When BaCoSO (Cmcm) (+2% biaxial strain in the (100) plane) is calculated with PBE, the N(E) within ~0.2 eV of E_F is 0.520 states/eV per atom, the degree of spin polarisation around E_F is -96.00 %, the maximum atom-resolved spin moment is 2.221 μB, the strain energy E_s is 5.864 meV per atom and the avg. in-plane stress (+ = tension) is 2.432 GPa. As measured, BaCoSO (Cmcm) has an ordered moment of 2.75 μB (for Co, at 3.5 K, by neutron diffraction, on a powder). We ran r²SCAN on orthorhombic TaRuIrCo intermetallic (Pmmm, No. 47) and found that its N(E) within ~0.2 eV of E_F is 0.808 states/eV per atom and its average v_F is 3.993 10⁵ m/s. We ran LDA (VWN) on tetragonal ScZrRu3Ni3 intermetallic (P-4m2, No. 115) and found that its N(E) within ~0.2 eV of E_F is 1.012 states/eV per atom. When MoVS2Te2 (P-6m2) is calculated with PBE+D3(BJ), the N(E) within ~0.2 eV of E_F is 0.420 states/eV per atom, the degree of spin polarisation around E_F is -32.84 % and the maximum atom-resolved spin moment is 0.656 μB.